Benchmark for YbCu2Ge2 (I4/mmm)

### Resistivity at 300 K
| source | value | notes |
|---|---|---|
| DFT (PBEsol) | 9.81 μΩ cm | calculated |
| r2SCAN meta-GGA | 9.97 μΩ cm | calculated |
| measured | 20 μΩ cm | polycrystal, 295 K |

### Band gap
| source | value | notes |
|---|---|---|
| r2SCAN meta-GGA | 0.00 eV | calculated |
| measured | 0 eV | metallic, no gap |